Computed values

formula & space group & system & method & result & observed \\
\hline
MgAl2ZrO6 & P4/mmm, tetragonal & - & DFT (PBEsol) & bulk modulus K 212 GPa & - \\
K4ZnP2 & R-3m & +1.5% biaxial strain in the (0001) plane & DFT (PBEsol) & average volume per atom 34.1 Å³/atom & unstrained K4ZnP2 (R-3m): volume 34.53 Å³/atom (diffraction) \\
Ti4CN3 & R-3m, rhombohedral & -0.75% biaxial strain parallel to (0001) & GFN1-xTB (tight binding) & strain energy 1.248 meV per atom; average in-plane stress (tensile positive) -3.258 GPa & - \\
CdMn2ZnTe4 & R3m & - & DFT (PBE) & magnetic moment per atom 1.25 μB/atom & - \\
MoAl & Cmmm, orthorhombic & - & revTPSS & average volume per atom 15.1 Å³/atom & - \\
Pb2HfTiO6 & I4mm, tetragonal & -1% biaxial strain parallel to (100) & DFT (r2SCAN) & average volume per atom 13.1 Å³/atom & - \\
Ag2CuSn & Pmm2, orthorhombic & under uniaxial strain of -1% in the [010] direction & DFT (PBEsol) & average volume per atom 16.8 Å³/atom & - \\
ordered ZnS0.5Se0.5 & R3m, rhombohedral & - & DFT (PBEsol) & computed E_gap 1.22 eV & - \\
NaMnP & P4/nmm, tetragonal & - & SevenNet-0 (machine-learned potential) & average volume per atom 17.1 Å³/atom & - \\
Si2CN4 & Aea2, orthorhombic & +1.2% biaxial strain parallel to (001) & PBE+D3(BJ) & CBM effective mass 1.01 m_0 & - \\
wurtzite GaAs & P63mc, hexagonal & +0.75% biaxial strain parallel to (0001) & DFT (PBEsol) & frequency of the lowest Γ-point optical mode (negative values denote imaginary frequencies) 53.15 1/cm & - \\
PrNi4B & P6/mmm, hexagonal & - & DFT (PBE) & formation energy per atom -0.41 eV/atom & - \\